We ran DFT (PBEsol) on chalcopyrite silver aluminum selenide (uniaxially strained by +2% along [100], zero transverse strain) (remark: doubtful) and found that its ε∞ (isotropic average) is 7.396 and its long-wavelength index of refraction (isotropic average) is 2.720. Experiment gives unstrained AgAlSe2 (chalcopyrite, I-42d) a refractive index of 2.47.

We ran DFT (r2SCAN) on TaIrGe (P-6m2) (remark: doubtful) and found that its mean Fermi speed is 5.023 10⁵ m/s.

We ran GAM on InAlB₂P₄ (Pm, no. 6) and found that its V/N is 17.0 Å3/atom.

We ran vdW-DF-cx on MgPtPd₂ (P4/mmm, no. 123) (+2% equibiaxial strain in (001), other strain components zero) and found that its calculated band gap is 0.00 eV.

We ran DFT (r2SCAN) on SrLa2S2F4 (I4/mmm) (+1% biaxial strain in the (001) plane) and found that its V/N is 18.3 Å3/atom.

When MgSc2Cu (P4/mmm) is calculated with MACE-MPA-0 (machine-learned potential), the formation enthalpy is -0.14 eV atom⁻¹.

We ran r²SCAN+rVV10 on Ta2V3Co (R-3m) and found that its V/N is 14.2 Å3/atom.

We ran DFT (LDA) on Cs₅AuI₄ (I4/mmm, no. 139) and found that its formation enthalpy is -1.46 eV atom⁻¹.

We ran PET-MAD-S 1.6 (machine-learned potential) on Cd2Hg3Zn3Te8 (P3m1) and found that its formation enthalpy is -0.42 eV atom⁻¹.

When Al2PSbO8 (Cmmm) is calculated with DFT (r2SCAN), the formation enthalpy is -2.40 eV atom⁻¹.

When SnB₂TiO₆ (R3̄, no. 148) (biaxially strained by +1.6% in the (112̄0) plane) is calculated with hybrid DFT (HSE06), the calculated band gap is 3.28 eV.

We ran SOGGA on SnGe (Pmma) (at 2 GPa) and found that its calculated band gap is 0.00 eV.

We ran rVV10 on Nb₂Mo₂Se₅Te₃ (P3m1, no. 156) and found that its magnetization M is 0.10 μB per atom.

When Sc₃As₂S (P3̄m1, no. 164) (biaxially strained by +3.6% in the (0001) plane) is calculated with MS0, the calculated band gap is 0.00 eV.

When BaCoAsO₆ (P312, no. 149) (constrained to the BaRhAsO₆ lattice) is calculated with DFT (PBEsol), the magnetization M is 0.22 μB per atom.

We ran DFT (r2SCAN) on Ca₂RhCuGa (Imm2, no. 44) (2 GPa) (remark: without LO-TO splitting) and found that its maximum zone-center phonon frequency (no LO-TO splitting) is 239 1/cm.

When magnesium oxide (Fm3̄m, no. 225) is calculated with DFT (LDA), the V/N is 9.0 Å3/atom. In experiments on it, the volume is 9.34 Å³/atom (296 K, diffraction).

When TlCu₂InCl₆ (R3̄, no. 148) is calculated with PET-OMat-S (machine-learned potential), the elastic stiffness coefficient c44 is 4.35 GPa, the Poisson's ratio (Voigt–Reuss–Hill average) is 0.372, the speed of sound (longitudinal, polycrystalline) is 2.603 km/s, the speed of sound (shear waves, polycrystal) is 1.176 km/s and the θD from elastic constants is 128.9 K.

When Ir₂In₂B (Immm, no. 71) is calculated with PET-MAD-S 1.6 (machine-learned potential), the VRH shear modulus G is 80.24 GPa, the isotropic Young's modulus in the Voigt–Reuss–Hill (VRH) scheme is 207.1 GPa, the Poisson's ratio (Voigt–Reuss–Hill average) is 0.291, the speed of sound (longitudinal, polycrystalline) is 4.551 km/s, the speed of sound (shear waves, polycrystal) is 2.472 km/s and the θD from elastic constants is 327.2 K.

We ran LDA (VWN) on LaIrGa₃ (I4mm, no. 107) and found that its mean density of states in a window of roughly ±0.2 eV centred on EF is 0.590 states/eV per atom.

We ran r²SCAN+D4 on ordered Rb₂Se₀.₅Te₀.₅ (R3̄m, no. 166) (biaxially strained by -3.6% in the (112̄0) plane) and found that its V/N is 45.4 Å3/atom.

When CuSnAs (P6₃mc, no. 186) is calculated with hybrid DFT (HSE06), the formation enthalpy is 0.10 eV atom⁻¹.

We ran DD-RSH-CAM on hafnium oxide (C2/m, no. 12) and found that its calculated band gap is 7.93 eV. Experimentally, HfO2 (phase not stated) has a band gap of 6.0 eV.

We ran DFT (r2SCAN) on YScCu2Ga2 (P-3m1) (at 6 GPa) and found that its calculated band gap is 0.00 eV.